According to rigid-ion Morse (force field), argutite (germanium dioxide) (biaxially strained by -1% in the (001) plane) has a V/N of 9.3 Å³/atom. In the lab, unstrained GeO2 (P42/mnm) shows a volume of 9.23 Å³/atom (diffraction). According to MACE-MPA-0 (machine-learned potential), In4GaAs5 [R3m] has a V/N of 28.6 Å³/atom. According to PET-OMat-S (machine-learned potential), orthorhombic Ni2RuCoZr2Si4 [C222, No. 21] has a V/N of 14.2 Å³/atom. At the r²SCAN level, tetragonal Si2C3 [I-4m2, No. 119] (uniaxially strained by +1.2% along [001]) shows a V/N of 9.5 Å³/atom. At the LDA level, tetragonal Pb3CGe2 [I-4m2, No. 119] shows a V/N of 26.7 Å³/atom. At the LDA level, orthorhombic Ti2CaO5 [Cmcm, No. 63] shows a V/N of 14.2 Å³/atom. According to RPBE, tetragonal ScAuCa2O4 [P4/mmm, No. 123] has a V/N of 14.7 Å³/atom. According to GGA-PBEsol, GaAl2 [P-3m1] (+3% uniaxial strain along [0001]) has a V/N of 17.0 Å³/atom. At the RPBE level, rock-salt AlP [Fm-3m] shows a V/N of 16.6 Å³/atom. According to optB88-vdW, tetragonal scandium tantalate (ScTaO4) [P-4m2, No. 115] has a V/N of 10.6 Å³/atom. According to PET-MAD-S 1.6 (machine-learned potential), trigonal InKBr2 [P-3m1, No. 164] has a V/N of 36.3 Å³/atom. According to GGA-PBE, tetragonal Ti2PbBaO6 [P4/mmm, No. 123] has a V/N of 12.7 Å³/atom. At the r²SCAN level, Bi7Sb [R3m] (+1% uniaxial strain along [0001]) shows a V/N of 36.3 Å³/atom. According to PET-OMat-S (machine-learned potential), trigonal Mo3Ta3C4 [P3m1, No. 156] (biaxially strained by +1.6% in the (0001) plane) has a V/N of 12.6 Å³/atom. According to LDA, trigonal HgMgAsBr [P3m1, No. 156] has a V/N of 29.3 Å³/atom. According to SevenNet-l3i5 (machine-learned potential), rhombohedral Ru8GeSi7 [R3, No. 146] has a V/N of 13.5 Å³/atom. According to GGA-PBE, orthorhombic NbW2TiO8 [Pmmm, No. 47] (uniaxially strained by +1% along [010]) has a V/N of 11.5 Å³/atom. At the GGA-PBEsol level, WC-type niobium nitride shows a V/N of 10.6 Å³/atom. Experimentally, it has a volume of 10.44 Å³/atom (diffraction). At the PBE+D3(BJ) level, TiMoS4 [P-6m2] (at 6 GPa) shows a V/N of 16.2 Å³/atom. At the GGA-PBE level, cubic CdCo3N [Pm-3m, No. 221] shows a V/N of 11.5 Å³/atom. In experiments on it, the volume is 11.34 Å³/atom (diffraction). According to MACE-MPA-0+D3(BJ) (machine-learned potential), tetragonal La2MgO4 [I4/mmm, No. 139] has a V/N of 13.4 Å³/atom. At the PET-MAD-S 1.6 (machine-learned potential) level, WReO6 [P4/mmm] shows a V/N of 13.4 Å³/atom. At the PET-OMat-S (machine-learned potential) level, monoclinic Ag5In3O4 [C2/m, No. 12] (external pressure of 6 GPa) (remark: doubtful: it relaxed to a cell whose proportions differ from the given one's by over 8%) shows a V/N of 18.0 Å³/atom. At the GGA-PBEsol level, trigonal In5BN6 [P3m1, No. 156] shows a V/N of 14.0 Å³/atom. According to PET-OMat-S (machine-learned potential), hexagonal manganese bismuth (MnBi) [P63/mmc, No. 194] has a V/N of 23.2 Å³/atom. Experiment gives it a volume of 24.50 Å³/atom (diffraction). At the GGA-PBEsol level, cubic FeTiLa2S6 [Fm-3m, No. 225] shows a V/N of 18.7 Å³/atom. According to LDA, MnSe [R-3m] has a V/N of 18.1 Å³/atom. Experiment gives MnSe (P63mc) a volume of 24.70 Å³/atom (diffraction). According to GGA-PBEsol, AuGaAl [F-43m] (+4.5% biaxial strain in the (001) plane) has a V/N of 18.7 Å³/atom. At the Stillinger-Weber (force field) level, 10H-zinc sulfide [P63mc, No. 186] (biaxially strained by +0.8% in the (10-10) plane) shows a V/N of 19.9 Å³/atom. In experiments on unstrained ZnS (10-layer polytype, P63mc), the volume is 19.76 Å³/atom (diffraction). At the r²SCAN level, AlB2-type zirconium diboride (uniaxially strained by +1.2% along [11-20]) shows a V/N of 10.4 Å³/atom. Experiment gives unstrained ZrB2 (P6/mmm) a volume of 10.18 Å³/atom (diffraction). According to GGA-PBE, monoclinic SrBa3O2Br4 [Cm, No. 8] has a V/N of 32.0 Å³/atom. At the r2SCAN+rVV10 level, tetragonal CdSn3O4 [P4mm, No. 99] shows a V/N of 17.3 Å³/atom.